ZnTa₂O₆ (space group P4₂2₁2, #94)
functional: r2SCANh
volume: 11.9 Å³/atom
experiment: ZnTa2O6 (Pbcn): volume = 11.32 Å³/atom (diffraction)

NaAlTe₂ (space group C2/c, #15)
functional: DFT (r2SCAN)
volume: 32.9 Å³/atom

LiZrSe₂ (space group I4₁/amd, #141)
functional: DFT (r2SCAN)
volume: 19.9 Å³/atom

Sr₂AuSi₃ (space group Fddd, #70)
functional: DFT (r2SCAN)
volume: 23.6 Å³/atom

Mg₂AsH (space group I4̄2d, #122)
functional: DFT (r2SCAN)
volume: 19.2 Å³/atom

CaAl2N2 (space group P63/mmc)
functional: DFT (r2SCAN)
volume: 12.8 Å³/atom

V₂CTe (space group P6₃/mmc, #194)
functional: DFT-PBEsol
volume: 13.4 Å³/atom

Zn₄Si (space group R3̄m, #166)
functional: DFT (r2SCAN)
volume: 14.6 Å³/atom